Calculated properties

At the optB86b-vdW level, tetragonal Zr3Te2 (#139) shows a computed band gap of 0.00 eV. According to HSE06, LiCuIn2Se4 (I-4) has a computed band gap of 1.53 eV. As measured, LiCuIn2Se4 (alloy, I-42d) has a band gap of 1.5 eV. At the HSE06 level, orthorhombic ordered Sr0.5Ca0.5H2 (#62) shows a computed band gap of 4.06 eV. According to HSE06, orthorhombic BaGe2O5 (#64) has a computed band gap of 3.98 eV.